Calculated properties

formula	space group	theory	volume [Å³/atom]	measured
CoLa2Sr	P-3m1, #164	r2SCAN	37	-
Hf6C3ON2	C2/m, #12	r2SCAN	12	-
Er3Si3O10F	P21/c, #14	r2SCAN	12	volume = 12.17 Å³/atom (diffraction)
Al5Rh6Cr	Immm, #71	r2SCAN	13	-
AgH2As3O9	P-1	r2SCAN	12	volume = 11.83 Å³/atom (293 K, diffraction)
Ga6PdY2	P-3m1, #164	r2SCAN	18	-
SnCuF6	C2/c, #15	r2SCAN+U	13	SnCuF6 (R-3): volume = 13.12 Å³/atom (diffraction)
BaLaSi	Pnma	r2SCAN	34	-
C4H14I6N2Pb	P21/c, #14	r2SCAN+rVV10	17	volume = 17.88 Å³/atom (293 K, diffraction)
KCd13	Fm-3c	r2SCAN	24	volume = 23.39 Å³/atom (diffraction)
GaPbF5	I4/m, #87	r2SCAN	14	-
Bi6Ga2Sr5	Pbam, #55	r2SCAN+rVV10	34	-
PdVZr2N	P4/mmm, #123	r2SCAN	16	-
PdNi3Ti3As4	Pm, #6	r2SCAN	15	-
magnesium metagermanate	P21/m, #11	r2SCAN+rVV10	12	MgGeO3 (C2/c): volume = 10.88 Å³/atom (293 K, diffraction)
CrGdSeO6	P-31c, #163	r2SCAN+U	12	-
ZnCa2Sb	Amm2, #38	r2SCAN+rVV10	27	-
PdPt2Si	Cmcm, #63	r2SCAN	15	-
Ce2RaS3	P-3m1, #164	r2SCAN+rVV10	27	-
RhLa4LiO8	Cmmm, #65	r2SCAN	15	-
Al3CuRhCoHf3	P-6, #174	r2SCAN	16	-
Os2Cs2OF10	P2/c, #13	r2SCAN	18	-
Ir3Rh2Cr4	C2/m, #12	r2SCAN	14	-
USc2Cs3S6	C2/m, #12	r2SCAN+rVV10	27	-